Computed values

Calculations on monoclinic ordered Sr0.5Ca0.5MnO3 (space group P2_1/m) with r2SCAN+U yield a largest atomic moment of 2.52 μB, a magnetisation of 0.00 T and a lead of parallel spins over the best other order of -39 meV per magnetic atom.
Calculations on westerveldite (FeAs) with DFT-r2SCAN yield a largest atomic moment of 2.02 μB, a magnetisation of 0.00 T, a size of the spin polarisation at Fermi level of 0.0 % and a lead of parallel spins over the best other order of -148.4 meV per magnetic atom. When it is measured, the ordered moment is 0.5 μB (for Fe, taking the order as a simple spiral, at 4 K, by neutron diffraction, on a powder).
Calculations on K2Co2O5 (space group R32) with r2SCAN+U yield a largest atomic moment of 2.79 μB, a magnetisation of 0.00 T and a lead of parallel spins over the best other order of -439.9 meV per magnetic atom.
With r2SCAN+rVV10, we obtain for 2H-TaTe2 (remark: the magnetic order is undecided) a largest atomic moment of 0.45 μB and a size of the spin polarisation at Fermi level of 0.0 %.
Calculations on Ba2MnTcO6 (space group P-6m2) with r2SCAN+U yield a largest atomic moment of 2.52 μB, a magnetisation of 0.00 T and a lead of parallel spins over the best other order of -70 meV per magnetic atom.
With r2SCAN+rVV10, we obtain for tetragonal Li3Fe5S8 (space group P-42m) (remark: the magnetic order is undecided) a largest atomic moment of 3.37 μB and a magnetisation of 0.00 T.
Calculations on YNpIr3In (space group P-3m1) with DFT-r2SCAN yield a largest atomic moment of 3.49 μB, a magnetisation of 0.00 T, a size of the spin polarisation at Fermi level of 0.0 % and a lead of parallel spins over the best other order of -22.3 meV per magnetic atom.
Calculations on tetragonal Li4GdLuIn2 (space group P4/mmm) with DFT-r2SCAN yield a largest atomic moment of 7.21 μB, a magnetisation of 0.00 T, a size of the spin polarisation at Fermi level of 0.0 % and a lead of parallel spins over the best other order of -21 meV per magnetic atom.
Calculations on tetragonal FeIrSbO6 (space group P-42_1m) with DFT-r2SCAN yield a largest atomic moment of 3.87 μB, a magnetisation of 0.00 T and a lead of parallel spins over the best other order of -137.2 meV per magnetic atom.
With DFT-r2SCAN, we obtain for monoclinic SrCdOsO5 (space group C2/c) a largest atomic moment of 0.77 μB, a magnetisation of 0.00 T and a lead of parallel spins over the best other order of -52 meV per magnetic atom.
Calculations on rhombohedral CoNi (space group R-3m) with DFT-r2SCAN yield a largest atomic moment of 1.96 μB, a magnetisation of 1.39 T, a size of the spin polarisation at Fermi level of 73 % and a lead of parallel spins over the best other order of 95 meV per magnetic atom. When CoNi (alloy, Fm-3m) is measured, the ordered moment is 1.8 μB (for Co, neutron diffuse scattering) and the saturation moment per atom is 1.235 μB (magnetic induction).
With r2SCAN+U, we obtain for orthorhombic Cd5Ni2O8 (space group Immm) a largest atomic moment of 1.71 μB, a magnetisation of 0.00 T and a lead of parallel spins over the best other order of -7 meV per magnetic atom.